r2SCAN+rVV10 gives tetragonal ZnBeTe$_{2}$ [I-42d, No. 122] a ΔE$_{f}$ of -0.49 eV/atom.

r2SCAN+rVV10 gives trigonal NaCuMgTe$_{2}$ [P3m1, No. 156] a ΔE$_{f}$ of -0.75 eV/atom.

r2SCAN+rVV10 predicts that cubic CoZr$_{6}$Cl$_{15}$ [Im-3m, No. 229] has a ΔE$_{f}$ of -2.05 eV/atom.

HSE06+D3 gives monoclinic SbAsSe$_{3}$ [P2$_{1}$/c, No. 14] a ΔE$_{f}$ of -0.18 eV/atom.

r2SCAN+rVV10 gives orthorhombic Ge$_{3}$Se$_{4}$ [P2$_{1}$2$_{1}$2$_{1}$, No. 19] a ΔE$_{f}$ of -0.19 eV/atom.

r2SCAN+D4 predicts that orthorhombic ordered Bi$_{2}$Se$_{1.5}$S$_{1.5}$ [Pmc2$_{1}$, No. 26] has a ΔE$_{f}$ of -0.43 eV/atom.

r2SCAN0 predicts that orthorhombic CaZrO$_{3}$ [Pnma, No. 62] has a ΔE$_{f}$ of -3.65 eV/atom. As measured, it has a formation enthalpy of -1776 kJ/mol (powder, 298.15 K, hydrofluoric acid solution calorimetry).

r2SCAN+rVV10 gives rhombohedral Bi$_{3}$Sb [R-3m, No. 166] a ΔE$_{f}$ of 0.00 eV/atom.